Crystal & Space group & Case & Method & Remark & Result & observed \\
\hline
monoclinic Ga$_4$PAsBiSb & No. 8 & 1:1 superlattice & rSCAN & - & density of states N(E) averaged over approximately E$_F$ ± 0.4 eV 0.059 states/eV per atom & - \\
orthorhombic FeNiB$_2$ & No. 31 & - & DFT (PBE) & - & density of states N(E) averaged over approximately E$_F$ ± 0.4 eV 0.488 states/eV per atom & - \\
hexagonal SrPtAs & No. 194 & - & DFT (LDA) & - & density of states N(E) averaged over approximately E$_F$ ± 0.4 eV 0.542 states/eV per atom & - \\
trigonal FeCo$_2$Ni & No. 156 & - & DFT (r2SCAN) & - & density of states N(E) averaged over approximately E$_F$ ± 0.4 eV 0.697 states/eV per atom; near-E$_F$ spin polarization -62.80 %; largest on-site spin moment 2.768 μB & - \\
tetragonal HfVO$_4$ & No. 113 & 2:2 superlattice & LAK & - & density of states N(E) averaged over approximately E$_F$ ± 0.4 eV 0.338 states/eV per atom; near-E$_F$ spin polarization 100 %; largest on-site spin moment 1.074 μB & - \\
CuRuRhNiAl4 & Pm & 2 + 2 superlattice & WC & - & density of states N(E) averaged over approximately E$_F$ ± 0.4 eV 0.351 states/eV per atom & - \\
trigonal TaVC & No. 156 & - & DFT (PBEsol) & - & density of states N(E) averaged over approximately E$_F$ ± 0.4 eV 0.512 states/eV per atom & - \\
monoclinic PdAuSn$_4$Bi$_4$ & No. 5 & 1:1 superlattice & DFT (PBE) & - & density of states N(E) averaged over approximately E$_F$ ± 0.4 eV 0.484 states/eV per atom & - \\
monoclinic Ga$_2$AlBN$_2$As$_2$ & No. 6 & 1:1 superlattice & AM05 & - & density of states N(E) averaged over approximately E$_F$ ± 0.4 eV 0.100 states/eV per atom & - \\
trigonal GaAlNAs & No. 156 & - & DFT (PBEsol) & - & density of states N(E) averaged over approximately E$_F$ ± 0.4 eV 0.150 states/eV per atom & - \\
tetragonal CoPt & No. 129 & 2:2 superlattice & DFT (PBE) & - & density of states N(E) averaged over approximately E$_F$ ± 0.4 eV 1.100 states/eV per atom; near-E$_F$ spin polarization -50.30 %; largest on-site spin moment 1.905 μB & CoPt (P4/mmm): ordered moment = 1.7 μB (for Co, on a powder) \\
orthorhombic TaNb$_3$BiAsP$_2$ & No. 25 & 1:1 superlattice & rVV10 & - & density of states N(E) averaged over approximately E$_F$ ± 0.4 eV 0.382 states/eV per atom & - \\
monoclinic ordered TiTa$_{0.5}$Nb$_{0.5}$Mo$_2$ & No. 10 & 1:1 superlattice & LDA+SOC & - & density of states N(E) averaged over approximately E$_F$ ± 0.4 eV 1.041 states/eV per atom & - \\
trigonal NbWSe$_2$Te$_2$ & No. 156 & - & r2SCAN+rVV10 & doubtful & density of states N(E) averaged over approximately E$_F$ ± 0.4 eV 0.419 states/eV per atom & - \\
orthorhombic TaVNb$_2$As$_2$P$_2$ & No. 25 & 1:1 superlattice & DFT (PBE) & - & density of states N(E) averaged over approximately E$_F$ ± 0.4 eV 0.350 states/eV per atom & - \\
tetragonal Li$_2$MgAg & No. 123 & 1:1 superlattice & DFT (PBE) & - & density of states N(E) averaged over approximately E$_F$ ± 0.4 eV 0.350 states/eV per atom; isotropic shear modulus μ (Hill approximation) 14.81 GPa; aggregate Young's modulus Y (VRH) 38.66 GPa; polycrystalline Poisson's ratio ν (Hill average) 0.306 & - \\
cubic NiPt$_2$ & No. 225 & - & DFT (PBE) & - & density of states N(E) averaged over approximately E$_F$ ± 0.4 eV 1.337 states/eV per atom; near-E$_F$ spin polarization -28.98 %; largest on-site spin moment 0.871 μB & - \\
monoclinic Sc$_2$TaVAl$_2$As$_2$ & No. 6 & 2:2 superlattice & optB86b-vdW & - & density of states N(E) averaged over approximately E$_F$ ± 0.4 eV 0.479 states/eV per atom & - \\
tetragonal HfTiPdZn & No. 123 & 2:2 superlattice & DFT (PBEsol) & - & density of states N(E) averaged over approximately E$_F$ ± 0.4 eV 0.946 states/eV per atom & - \\
monoclinic HfZr$_2$MoC$_2$N$_2$ & No. 8 & 1:1 superlattice & DFT (PBEsol) & - & density of states N(E) averaged over approximately E$_F$ ± 0.4 eV 0.457 states/eV per atom & - \\
monoclinic ordered Ga$_{1.5}$Al$_{0.5}$NP & No. 8 & - & DFT (LDA) & - & density of states N(E) averaged over approximately E$_F$ ± 0.4 eV 0.062 states/eV per atom & - \\
orthorhombic ordered Zr$_{0.5}$Ti$_{0.5}$MoN$_2$ & No. 25 & 1:1 superlattice & DFT (LDA) & - & density of states N(E) averaged over approximately E$_F$ ± 0.4 eV 0.534 states/eV per atom & - \\
monoclinic PdPtGeSi & No. 6 & 1:1 superlattice & DFT (PBEsol) & - & density of states N(E) averaged over approximately E$_F$ ± 0.4 eV 0.259 states/eV per atom & - \\
tetragonal MnCoNi & No. 107 & - & DFT (PBE) & doubtful & density of states N(E) averaged over approximately E$_F$ ± 0.4 eV 1.449 states/eV per atom & - \\
CaAlIn & P-4m2 & 2 + 2 superlattice & DFT (r2SCAN) & - & density of states N(E) averaged over approximately E$_F$ ± 0.4 eV 0.459 states/eV per atom & - \\
TaV & Cmme & 2 + 2 superlattice & DFT (PBE) & - & density of states N(E) averaged over approximately E$_F$ ± 0.4 eV 1.365 states/eV per atom; intraband plasma frequency ω$_p$ (isotropic average) 6.398 eV; directionally averaged resistivity–mean free path product 5.401 10⁻¹⁶ Ω m² & - \\
monoclinic Pd$_2$CoNiGe$_2$Si$_2$ & No. 6 & 2:2 superlattice & DFT (PBEsol) & doubtful: the average over energy may be far from the value at the Fermi level itself, and can even change the other way & density of states N(E) averaged over approximately E$_F$ ± 0.4 eV 0.314 states/eV per atom & - \\
tetragonal NbW$_2$CrAs$_2$ & No. 99 & - & DFT (PBE) & - & density of states N(E) averaged over approximately E$_F$ ± 0.4 eV 0.602 states/eV per atom & - \\
orthorhombic FeCoPdNi & No. 47 & - & LDA (VWN) & - & density of states N(E) averaged over approximately E$_F$ ± 0.4 eV 0.888 states/eV per atom; near-E$_F$ spin polarization -48.62 %; largest on-site spin moment 2.823 μB & - \\
trigonal CoNiCu$_2$ & No. 156 & - & DFT (LDA) & - & density of states N(E) averaged over approximately E$_F$ ± 0.4 eV 0.937 states/eV per atom; near-E$_F$ spin polarization -55.01 %; largest on-site spin moment 1.600 μB & - \\
eta-AuSn$_4$ & No. 68 & - & r2SCAN+rVV10 & - & density of states N(E) averaged over approximately E$_F$ ± 0.4 eV 0.421 states/eV per atom & - \\
trigonal CdNiO$_2$ & No. 156 & - & optB88-vdW & - & density of states N(E) averaged over approximately E$_F$ ± 0.4 eV 0.528 states/eV per atom; near-E$_F$ spin polarization -69.97 %; largest on-site spin moment 1.530 μB & - \\